Within r2SCAN meta-GGA, Cd4HgSe5TeZn in Cm is found to have a volume of 29 Å³/atom.

Within r2SCAN meta-GGA, As2AuCuSr4 in P4/mmm (P4/mmm-ordered, unlike-pair fraction 100%) is found to have a volume of 27 Å³/atom.

Within MS-B86bl, Mo3Ti5 in P4/mmm ([001] axis strained uniaxially by -2.25%) is found to have a volume of 16 Å³/atom.

As3In4S4SbSn4 in R3m was studied in PET-OMat-S (machine-learned potential), where its volume equals 30 Å³/atom.

Within r2SCAN meta-GGA, CuHfRhZn in I-4m2 is found to have a volume of 15 Å³/atom.

Within PET-OMAD-S (machine-learned potential), GaN8ScY6 in P2/m is found to have a volume of 13 Å³/atom.

Within DFT (PBEsol), Cd6MgS3Se4 in R3m is found to have a volume of 21 Å³/atom.

Within r2SCAN meta-GGA, AlNiTi6 in Pm-3 is found to have a volume of 16 Å³/atom.

Within HSE06 hybrid DFT, Br2Cs3ORb in Immm is found to have a volume of 42 Å³/atom.

Within PET-OMAD-S (machine-learned potential), KRhSe2 in R-3m ([0001] axis strained uniaxially by +2%) is found to have a volume of 22 Å³/atom.

HfPt6Y in Cmmm (Cmmm atomic arrangement) was studied in r2SCAN meta-GGA, where its volume equals 17 Å³/atom.

Measurements on unstrained TaSe2 (P63/mmc) find a volume of 21.75 Å³/atom (diffraction). Within r2SCAN+D3(BJ), tantalum diselenide in R-3m ([1-100] axis strained uniaxially by +1.6%) is found to have a volume of 23 Å³/atom.

Within r2SCAN meta-GGA, As2CaCu2Mg in P-3m1 is found to have a volume of 18 Å³/atom.

As measured, SnS (Pnma) has a volume of 24.54 Å³/atom (diffraction). Within r2SCAN meta-GGA, tin monosulfide in P-6m2 is found to have a volume of 24 Å³/atom.

pyrochlore Lu2V2O7 in Fd-3m (at 8 GPa) was studied in DFT (PBEsol), where its volume equals 11 Å³/atom.

C2Nb3P2Sc in P3m1 was studied in DFT (PBEsol), where its volume equals 14 Å³/atom.